DFT results

[PBE+D3] stishovite (SiO2) in P4_2/mnm, tetragonal, (100) surface plane, slab thickness = 8.5 Å: calculated minimum direct band gap = 4.614 eV; vs experiment: bulk SiO2 (P42/mnm): optical gap = 8.75 eV (single crystal, 290 K, optical absorption threshold)
[HSE06@PBE] SrCd2As2 in P-3m1: calculated minimum direct band gap = 0.914 eV
[LAK] Pb4SnSe5 in R-3m: calculated minimum direct band gap = 0.610 eV
[HSE06@PBE] As1 Se3 Tl3 in R3m, rhombohedral, (11-20) surface plane, slab thickness = 4.9 Å: calculated minimum direct band gap = 2.370 eV; vs experiment: bulk As1 Se3 Tl3 (R3m): band gap = 1.3 eV
[HSE] zinc-blende HfC: calculated minimum direct band gap = 1.017 eV
[HSE06@PBE] HInO2 in Pmn21: calculated minimum direct band gap = 3.635 eV; vs experiment: optical gap = 3.7 eV (at an unstated temperature, by diffuse reflectance, on a powder)
[HSE] BaZnAsF in P4/nmm: calculated minimum direct band gap = 1.071 eV
[optB88-vdW] Sc5InN6 in C2/m: calculated minimum direct band gap = 0.602 eV
[r2SCAN+rVV10] 2H-ZnS, (11-20) surface plane, slab thickness = 7.7 Å: calculated minimum direct band gap = 3.239 eV; vs experiment: bulk ZnS (2H, P63mc): band gap = 3.91 eV (2 K, gap at Gamma)
[HSE06+D3(BJ)] Ag2O, (111) film, about 11 Å thick: calculated minimum direct band gap = 1.495 eV
[HSE] MgGeN2 in P3m1, (11-20) surface, 9.6 Å film: calculated minimum direct band gap = 1.971 eV; vs experiment: MgGeN2 (Pna21): band gap = 4.28 eV (film, optical transmittance)
[HSE06@PBE] CsRbO2 in Imm2, (100) surface, 8.4 Å film: calculated minimum direct band gap = 2.351 eV
[r2SCAN+D3(BJ)] S1 Se1 Zn2 in P3m1, trigonal: calculated minimum direct band gap = 2.149 eV
[PBEsol+D3] Se1 Te2 Zn3 in P3m1, trigonal, (11-20) surface plane, slab thickness = 8.5 Å: calculated minimum direct band gap = 1.941 eV
[r2SCAN+D3(BJ)] As1 I6 Sb1 in R3, rhombohedral, sheet, 1-layer slab: calculated minimum direct band gap = 2.346 eV
[HSE] Ge1 Sb2 Se1 Te3 in R3m, rhombohedral (remark: doubtful: the step to a band edge, which was taken from another method's bands, may not hold here): calculated minimum direct band gap = 0.461 eV
[HSE06@PBE] Ge1 O4 Sn3 in I4mm, tetragonal, sheet, 2-layer: calculated minimum direct band gap = 2.001 eV
[PBE0@PBE] vacancy-ordered double perovskite Cs2TeI6, (111) surface plane, slab thickness = 6.7 Å: calculated minimum direct band gap = 3.165 eV
[LAK] Pb1 Se1 Sn1 Te1 in R3m, rhombohedral, (11-20) surface plane, slab thickness = 4.5 Å: calculated minimum direct band gap = 1.398 eV
[HSE] Ba1 Hf1 N2 in R3m, rhombohedral, (11-20) surface plane, slab thickness = 5.5 Å: calculated minimum direct band gap = 0.983 eV; vs experiment: bulk Ba1 Hf1 N2 (P4/nmm): smallest direct gap = 2.18 eV (298 K, diffuse reflectance)
[HSE06@PBE] GeSi2 in P-3m1, (11-20) surface, 3.9 Å film, hydrogen-capped: calculated minimum direct band gap = 2.781 eV
[HSE06@PBE] B1 Ca3 N3 in P4/mmm, tetragonal: calculated minimum direct band gap = 1.603 eV
[GGA-PBEsol] C1 Ge1 Si2 in Pmn2_1, orthorhombic, (100) surface plane, slab thickness = 8.4 Å: calculated minimum direct band gap = 0.711 eV
[GLLB-SC] 1T-HfSe2 in P-3m1: calculated minimum direct band gap = 2.018 eV; vs experiment: smallest direct gap = 2.02 eV (1T, reflectivity)
[HSE03] Hf1 O4 Zr1 in Pmmn, orthorhombic: calculated minimum direct band gap = 5.580 eV
[HSE06@PBE] Te1 Zn1 in F-43m, cubic, (110) surface plane, slab thickness = 15.3 Å: calculated minimum direct band gap = 2.273 eV; vs experiment: bulk Te1 Zn1 (F-43m): band gap = 2.26 eV (bulk)
[HSE06@PBE] Pb1 S1 Se1 Sn1 in R3m, rhombohedral, (11-20) surface plane, slab thickness = 6.4 Å: calculated minimum direct band gap = 1.213 eV
[PBE0@PBE] Li1 P1 S3 in C2/m, monoclinic: calculated minimum direct band gap = 3.912 eV
[PBE+U] Mg3 O5 Zn2 in C2/m, monoclinic: calculated minimum direct band gap = 3.570 eV
[optB86b-vdW] Mo1 Se4 W1 in Pmma, orthorhombic, sheet, 2-layer: calculated minimum direct band gap = 1.312 eV; vs experiment: bulk Mo1 Se4 W1 (alloy, P63/mmc): smallest direct gap = 1.56 eV (optical absorption at room temperature)
[HSEsol] Hg1 Te2 Zn1 in R3m, rhombohedral: calculated minimum direct band gap = 0.697 eV
[r²SCAN] F6 Na1 Rb1 Ti1 in F-43m, cubic, (110) surface plane, slab thickness = 12.0 Å: calculated minimum direct band gap = 4.827 eV